formula  space group  case  lab value  functional  remark  result
SnPb₄Se₅  #139  -  Pb0.8Sn0.2Se (alloy, Fm-3m): highest zone-centre phonon 49 cm⁻¹ (film, 300 K, infrared reflectance)  GFN1-xTB (tight binding)  without LO-TO splitting  highest zone-center phonon 185 cm⁻¹
ordered LiFeP₀.₅As₀.₅  #99  (001)-layered antiferromagnetic order  -  PBE  -  magnetic moment 0.00 μB per atom
Ag6InSn  P4/mmm  -  -  PET-OMat-S (machine-learned potential)  without LO-TO splitting  highest zone-center phonon 136 cm⁻¹
ordered Sc₀.₅Al₀.₅N  #156  -  -  WC  -  theoretical band gap 3.05 eV
cotunnite-type ThO₂  -  -  ThO2 (Fm-3m): electronic permittivity 4.3 (square of refractive index above lattice frequencies), refractive index 2.2 (visible spectrum)  PBEsol  -  lowest optical phonon at the zone centre (negative if imaginary) 60.12 cm⁻¹; mean electronic relative permittivity 5.499; long-wavelength refractive index (mean over directions) 2.345
MgZrO3  I4/mcm  -  -  LDA  -  theoretical band gap 1.99 eV
In₂Cu₃ScO₆  #12  -  -  MACE-MPA-0 (machine-learned potential)  -  shear modulus (Hill average) 33.92 GPa; Young's modulus (Hill average) 92.62 GPa; Poisson's ratio (Hill average) 0.365; longitudinal speed of sound in a polycrystal 5.359 km/s; transverse speed of sound in a polycrystal 2.469 km/s; elastic Debye temperature 344.0 K
SrH₂GeO₄  #122  -  -  SevenNet-l3i5 (machine-learned potential)  -  volume 11.7 Å³ per atom
CaF₂  #225  with the lattice vectors of CdF₂  unstrained CaF2 (Fm-3m): static permittivity 6.8 (at 100 kHz)  PBE  -  static dielectric constant 8.3
Cr4OS3I4  Pmm2  -  -  r²SCAN  -  magnetic moment 1.00 μB per atom
HgAg₂SiTe₄  #121  -  -  PBE+D3  -  volume 31.3 Å³ per atom
ZnMg₂O₃  #164  -  -  LDA  -  electron effective mass 0.30 electron masses